First-principles data

With rev-vdW-DF2, we obtain for V2WMoTe8 (#156) (+1% biaxial strain in the (0001) plane) an average volume per atom of 26 Å^3/atom. With r²SCAN, we obtain for LaSi2NbO8 (#119) (remark: doubtful) an electron effective mass m* of 6.19 m₀. Calculations on IrPt3Ni4Si8 (#6) with LDA (remark: doubtful: it includes the strain energy of another functional's geometry) yield an E_f of -0.6 eV/atom. Calculations on magnesium hafnate (MgHfO3) (#12) with revPBE yield an electron effective mass m* of 0.43 m₀. Calculations on Fe8Co7Ni (#123) with MACE-MPA-0 (machine-learned potential) (remark: without LO-TO splitting) yield a highest Γ-point phonon frequency of 265 1/cm. Calculations on ScInO3 (#8) with GGA-PBEsol yield an average first-shell bond length around the In site of 2.155 Å. With r²SCAN, we obtain for TaMo (#65) a DOS near E_F (about ±0.2 eV) of 0.691 states/eV per atom and a ⟨v_F⟩ of 6.818 10⁵ m/s. Calculations on lead(II) titanate (PbTiO3) (#99) (+3.6% biaxial strain in the (100) plane) with LDA yield a strain energy E_s of 16.39 meV per atom and a mean biaxial stress (tension positive) of 5.736 GPa. With SCAN, we obtain for Mg2YCAs (#99) (on the lattice of Mg2YCP) a DOS near E_F (about ±0.2 eV) of 0.047 states/eV per atom. Calculations on Bi3Sb5 (#160) (+1.5% biaxial strain in the (0001) plane) with PBE0 (remark: doubtful: the step to a band edge, which was taken from another method's bands, may not hold here) yield a calculated minimum vertical band gap of 1.015 eV. With GGA-PBEsol, we obtain for a two-dimensional structure of WSSe (+1% biaxial strain in its plane) (remark: doubtful) a directional harmonic mean hole mass ⟨1/m_h*⟩⁻¹ of 0.443 m₀. With GGA-PBEsol, we obtain for a two-dimensional structure of BiSbSe3 (+2.4% biaxial strain in its plane) an ionization potential of 5.9 eV. Calculations on Ag (Fm-3m) with revPBE+D3(BJ) yield an average volume per atom of 17 Å^3/atom. Measurements on Ag (Fm-3m) find a volume of 17.05 Å³/atom (293 K, diffraction). Calculations on a two-dimensional structure of MgCdCl4 with PBE0 yield a calculated minimum vertical band gap of 6.545 eV. Calculations on cupric selenide (CuSe) (#63) (+2.25% uniaxial strain along [001]) with MS2 yield a DOS near E_F (about ±0.4 eV) of 0.346 states/eV per atom. Calculations on L12 Ni3Fe (+3% biaxial strain in the (001) plane) with LAK yield an average volume per atom of 12 Å^3/atom. Measurements on unstrained Ni3Fe (Pm-3m) find a volume of 11.14 Å³/atom (diffraction). With PET-OMAD-S (machine-learned potential), we obtain for alpha-NaOH (Cmcm) (-1% uniaxial strain along [100]) (remark: doubtful: it relaxed to a cell whose proportions differ from the given one's by over 8%) a strain energy E_s of 0.151 meV per atom and a σ (uniaxial, tension positive) of -0.661 GPa. With GGA-PBE, we obtain for Y2ScAlN4 (#166) (+0.5% biaxial strain in the (10-10) plane) an average volume per atom of 12 Å^3/atom. Calculations on Au4In7Sb (Amm2) (at 2 GPa) with LAK yield an average volume per atom of 25 Å^3/atom. With GGA-PBE, we obtain for LiInIr4O8 (#216) (-2% biaxial strain in the (001) plane) a DOS near E_F (about ±0.4 eV) of 0.304 states/eV per atom, a strain energy E_s of 4.910 meV per atom and a mean biaxial stress (tension positive) of -2.948 GPa. Calculations on GaAl3O6 (#8) (-0.8% uniaxial strain along [001]) with HSE06@PBE yield a calculated energy band gap of 5.7 eV. Experiment gives GaAl3O6 (alloy, R-3c) a band gap of 7.88 eV (film, XPS energy-loss onset). With GGA-PBEsol, we obtain for chromium(II) hydride (CrH2) (#225) (remark: not the ground state; doubtful) a largest atomic spin magnetic moment of 0.475 Bohr magnetons and an unscreened plasma energy averaged over polarisation directions of 5.970 eV. Calculations on a two-dimensional structure of Ge2SSe with LDA (VWN) (remark: doubtful) yield an electron effective mass m* of 0.20 m₀. With r²SCAN, we obtain for a two-dimensional structure of W2MoS4Se2 (-3% biaxial strain in its plane) (remark: doubtful) an E_vac − E_CBM of 4.1 eV.